{"compound": "Sr₃Cu₂Cd₂Sb₄", "space_group": "P3̄m1", "method": "r2SCAN+rVV10", "calculated least direct gap [eV]": 0.61, "calculated band gap with spin-orbit coupling [eV]": 0.22}
{"compound": "Li₂ZnGe", "space_group": "F4̄3m", "method": "HSE06", "calculated least direct gap [eV]": 1.31, "calculated band gap with spin-orbit coupling [eV]": 0.29}
{"compound": "Pr₂OSe₂", "space_group": "P2₁/c", "method": "r²SCAN", "remark": "4f levels left out", "calculated least direct gap [eV]": 2.46}
{"compound": "BaPu₂F₈", "space_group": "P1̄", "method": "HSE06", "calculated least direct gap [eV]": 3.56}
{"compound": "RbCdSnBr6", "space_group": "P-31c", "method": "r2SCAN+rVV10", "calculated least direct gap [eV]": 0.41, "calculated band gap with spin-orbit coupling [eV]": 0.35}
{"compound": "Na₂FeRhO₄", "space_group": "P2/m", "method": "HSE06", "calculated least direct gap [eV]": 2.33}
{"compound": "Tl4As2O7", "space_group": "P-3m1", "method": "HSE06", "calculated least direct gap [eV]": 3.63, "calculated band gap with spin-orbit coupling [eV]": 3.25, "calculated least direct gap with spin-orbit coupling [eV]": 3.53}
{"compound": "KCdP", "space_group": "P4/nmm", "method": "r2SCAN+rVV10", "calculated least direct gap [eV]": 1.05}
{"compound": "CsPaCl₅", "space_group": "C2/c", "method": "HSE06", "calculated least direct gap [eV]": 3.29}
{"compound": "Cs₃SrPu₂Br₉", "space_group": "P3̄m1", "method": "r2SCAN+U", "calculated least direct gap [eV]": 0.46, "calculated band gap with spin-orbit coupling [eV]": 0.09}
{"compound": "cesium hexachlorogermanate", "space_group": "Fm3̄m", "method": "GW (G0W0@r2SCAN)", "calculated least direct gap [eV]": 5.02, "quasiparticle weight at valence top": 0.79, "quasiparticle weight at conduction bottom": 0.83, "calculated band gap with spin-orbit coupling [eV]": 5.00, "calculated least direct gap with spin-orbit coupling [eV]": 5.00}
{"compound": "NaAlAsH", "space_group": "P63mc", "method": "r²SCAN", "calculated least direct gap [eV]": 3.14}
{"compound": "C₄H₄O₄Pb", "space_group": "P2₁/c", "method": "HSE06", "calculated least direct gap [eV]": 4.73, "calculated band gap with spin-orbit coupling [eV]": 4.39, "calculated least direct gap with spin-orbit coupling [eV]": 4.40}
{"compound": "AgInGeTe₄", "space_group": "I4̄", "method": "HSE06", "calculated least direct gap [eV]": 1.44, "calculated band gap with spin-orbit coupling [eV]": 1.07, "calculated least direct gap with spin-orbit coupling [eV]": 1.13}
{"compound": "Hg₃AsSe₄Br", "space_group": "P6₃mc", "method": "HSE06", "calculated least direct gap [eV]": 2.19, "calculated band gap with spin-orbit coupling [eV]": 1.88, "calculated least direct gap with spin-orbit coupling [eV]": 2.06, "lab value": "optical gap 2.1 eV (taken as an indirect gap, at an unstated temperature, from a Tauc plot of absorption, on a single crystal)"}
{"compound": "tricalcium phosphate", "space_group": "P2₁/c", "method": "HSE06", "calculated least direct gap [eV]": 6.36, "calculated band gap with spin-orbit coupling [eV]": 6.36}
{"compound": "K₂CaVF₆", "space_group": "Fm3̄m", "method": "HSE06", "calculated least direct gap [eV]": 3.11}
{"compound": "NaV₃O₆", "space_group": "P1̄", "method": "HSE06", "calculated least direct gap [eV]": 1.70}
{"compound": "Ag₃VCl₂F₆", "space_group": "C2/m", "method": "r²SCAN", "calculated least direct gap [eV]": 0.60}
{"compound": "ZnPdScO₄", "space_group": "C2/c", "method": "HSE06", "calculated least direct gap [eV]": 2.16}
{"compound": "BaZrF6", "space_group": "R-3m", "method": "r²SCAN", "calculated least direct gap [eV]": 7.28}
{"compound": "RbSrGeCl₅", "space_group": "C2/c", "method": "HSE06", "calculated least direct gap [eV]": 4.91, "calculated band gap with spin-orbit coupling [eV]": 4.88}
{"compound": "C₁₆H₁₆FNO₃", "space_group": "P2₁", "method": "r2SCAN+rVV10", "calculated least direct gap [eV]": 2.71}
{"compound": "ZrSeS2", "space_group": "P21/m", "method": "GW (G0W0@r2SCAN)", "calculated least direct gap [eV]": 1.64, "quasiparticle weight at valence top": 0.77, "quasiparticle weight at conduction bottom": 0.77, "calculated band gap with spin-orbit coupling [eV]": 1.55, "calculated least direct gap with spin-orbit coupling [eV]": 1.59}